Simulation summary

| formula | space group | case | method | remark | result | experiment |
|---|---|---|---|---|---|---|
| BaSrLaCa3 | I4/mmm | - | GGA-PBEsol | - | energy of formation 0.1 eV/atom | - |
| 3R delafossite YCuO2 | - | ε_biax = -2% in the (11-20) plane | vdW-DF3-opt1 | - | energy relative to the unstrained cell 10.85 meV/atom; mean in-plane stress, positive in tension -5.420 GPa | - |
| BaMg2As2 | Fddd | - | PET-OMAD-S (machine-learned potential) | - | mean lattice thermal conductivity at 300 K 0.933 W/(m K); mean lattice thermal conductivity at 300 K with a single isotope of each element 0.940 W/(m K) | - |
| Ti2Ge5C7 | R3m | +2.4% biaxial strain in the (0001) plane | GFN1-xTB (tight binding) | - | energy relative to the unstrained cell 14.17 meV/atom; mean in-plane stress, positive in tension 7.485 GPa | - |
| CaSWO6 | P3 | - | GGA-PBEsol | - | bulk modulus 56 GPa | - |
| ScAuAg | I4mm | - | HSE12s | without LO-TO splitting | top optical phonon 218 cm-1 | - |
| LiZrRhPb | F-43m | - | GGA-PBEsol | - | static permittivity 31 | - |
| LaAu4Ag2 | I4/mmm | - | SG4 | - | energy of formation -0.4 eV/atom | - |
| AuPdSn | P4/nmm | - | GGA-PBEsol | - | phonon-limited resistivity at 300 K 13 μΩ cm | - |
| ScPt2Zn | I4/mmm | -1.5% uniaxial deformation along [100] | GGA-PBEsol | - | density of states within about 0.2 eV of the Fermi level 0.292 states/eV per atom; mean Fermi velocity 7.377 10⁵ m/s; energy relative to the unstrained cell 1.516 meV/atom; uniaxial stress, positive in tension -1.938 GPa | - |
| Rb2Zn2OSe2 | C2/m | -2% uniaxial deformation along [100] | r2SCAN meta-GGA | - | energy relative to the unstrained cell 2.766 meV/atom; uniaxial stress, positive in tension -1.855 GPa | - |
| HfCu2In | Fm-3m | - | r2SCAN meta-GGA | - | electrons' mean free path at 300 K 9.961 nm | - |
| PtNiSi | P42/mmc | - | GAM | - | energy of formation -0.6 eV/atom | - |
| Ir2Cu2Ni | R-3m | - | optB88-vdW | - | net moment 0.0 μB/atom | - |
| niobium(II) sulfide | P63/mmc | initialized in the wurtzite phase | GFN1-xTB (tight binding) | - | volume 21 Å³/atom | volume = 15.42 Å³/atom (diffraction) |
| LiIrS2 | P3m1 | - | r2SCAN meta-GGA | - | calculated band gap 1.5 eV | - |
| LuCoIrGe2 | I-4m2 | - | DFT-LDA | - | density of states within about 0.2 eV of the Fermi level 0.476 states/eV per atom | - |
| SnSi2Ge3 | Cm | (001) plane strained biaxially by +2%, remaining dimensions unchanged | r2SCAN meta-GGA | - | lowest optical phonon at the zone centre (negative if imaginary) 75.40 cm⁻¹ | - |
| Sn11C | P3m1 | - | optPBE-vdW | - | volume 34 Å³/atom | - |
| CrB-type YGe | Cmcm | -0.8% biaxial strain in the (001) plane | r2SCAN meta-GGA | - | lowest optical phonon at the zone centre (negative if imaginary) 111.7 cm⁻¹ | - |
| InGa3N4 | Pm | - | PET-OMAD-S (machine-learned potential) | - | energy of formation -0.4 eV/atom | - |
| ordered Cu2Si0.5Ge0.5Se3 | Cm | - | GGA-PBEsol | without LO-TO splitting | top optical phonon 402 cm-1 | - |
| KRbGeAs2 | Ima2 | - | rev-vdW-DF2 | - | mean electron mass 0.16 m_e | - |
| InGaPAs | R3m | -3% biaxial strain in the (0001) plane | HSE06 hybrid DFT | - | volume 23 Å³/atom | - |